Computed values

* CoTeBr (C2/m): HSE06 computed smallest direct gap 1.754 eV
* (11-20) HgCd3S2Te2 surface (P3m1), 4.4 Å thick layer: HSE06 computed smallest direct gap 2.922 eV
* AlAgS2 (Pna21): r2SCAN computed smallest direct gap 2.674 eV; vs experimental value: AlAgS2 (I-42d): band gap 3.13 eV (single crystal, room-temperature gap)
* delafossite ScAgO2 (R-3m), (11-20) surface, 4.8 Å film: r2SCAN+D3(BJ) computed smallest direct gap 2.768 eV